Compound	Symmetry	Case	Method	Theoretical band gap E_g [eV]	measured
AgAu(11-20) surface	R-3m	t_film = 5.7 Å	GGA-PBEsol	0.00	-
BIn2(0 0 1) surface	Pnnm	t_film = 3.8 Å	GGA-PBE	0.00	-
Ga2NP(1 0 0) surface	Pmn21	t_film = 3.5 Å	PW91	2.82	-
CdMg2O4Zn(0 1 0) surface	Amm2	t_film = 12.0 Å	r²SCAN	1.47	-
tetragonal germanium(IV) oxide	-	-	PBE0@PBE	4.18	band gap = 4.68 eV (rutile, 10 K, optical absorption)
rock-salt rubidium chloride	-	-	LDA	4.60	band gap = 8.2 eV (NaCl type)
low-cristobalite gallium(III) phosphate(1 1 0) surface	-	t_film = 14.5 Å	GGA-PBE	4.32	bulk GaPO4 (P3121): band gap = 7.1 eV
Be2CCaS	P3m1	-	HSE06@PBE	2.16	-
BiSi3	Im-3m	-	revPBE	0.00	-
ordered Si0.625Ge0.375	P-43m	-	HSE	1.06	-
Nb2C	P-3m1	(11-20) surface, 6.3 Å film	LDA	0.00	bulk NbC0.5 (alloy, orthorhombic): band gap = 0 eV (a metal, no gap)
antimonyl bromide (SbOBr)	P4/nmm	2D form, N = 2 layers	PBE+D3(BJ)	1.61	-
TaNbN2	Pc	-	HSE06@PBE	0.90	-
B3 aluminum monophosphide(1 1 0) surface	-	t_film = 5.8 Å	LDA	0.35	bulk AlP (F-43m): band gap = 2.42 eV (298 K)
ordered Sn0.5Ge0.5Se(11-20) surface	R3m	t_film = 4.1 Å	HSE06@PBE	1.62	-
Al4AsP2Sb	Pm	-	PBE0@PBE	1.82	-
In3P2Sb(1 0 0) surface	Imm2	t_film = 8.7 Å	r2SCAN+rVV10	1.33	-
Al2Ba3Si2(0 1 0) surface	Immm	t_film = 12.5 Å	GGA-PBEsol	0.00	-
Ga3Te2Se	C2/m	-	vdW-DF-cx	0.91	Ga3Te2Se (alloy, C2/m): band gap = 1.78 eV (nanostructure, room-temperature photoluminescence)
AsBInP(11-20) surface	P3m1	t_film = 3.7 Å	vdW-DF-C09	1.08	-
TiO2	Pnma	(010) surface, 3.7 Å film	GGA-PBEsol	3.68	bulk TiO2 (anatase, I41/amd): band gap = 3.2 eV
ordered Mg0.5Cd0.5F2(1 0 0) surface	Cmmm	t_film = 13.9 Å	HSE06@PBE	5.18	-
ordered Hf0.5Zr0.5S2(0 1 0) surface	P21/c	t_film = 9.4 Å	HSE06@PBE	1.83	-
Mg3As2	Pn-3m	-	HSE06@PBE	1.40	Mg3As2 (cubic, Ia-3): band gap = 2.6 eV
1T-hafnium(IV) sulfide	-	2D form, N = 3 layers	r2SCAN+D3(BJ)	1.56	HfS2 (P-3m1): band gap = 2.06 eV (an indirect gap, at 20 K, by optical transmittance and thermoreflectance, on a single crystal)
beta-trigermanium tetranitride(0001) surface	-	t_film = 6.1 Å	PBE0@PBE	3.21	-
CuAu-ordered Ga2AsP	P-4m2	-	r²SCAN	1.55	Ga2AsP (alloy, F-43m): band gap = 2.0 eV (300 K)
AgCa2Si	Amm2	-	LDA	0.00	-
Al2CS(11-20) surface	R3m	t_film = 3.4 Å	LDA	1.74	-
Ge2Na6Zn(0 1 0) surface	C2/m	t_film = 5.2 Å	PBEsol+D3(BJ)	0.00	-
Sr2OS	R-3m	-	HSE06@PBE	3.64	-
Sr2GaSbO6	I4/m	(100) surface, 5.5 Å film	r²SCAN	2.51	bulk Sr2GaSbO6 (B-site ordered tetragonal double perovskite, I4/m): band gap = 3.83 eV (powder, 300 K, diffuse reflectance)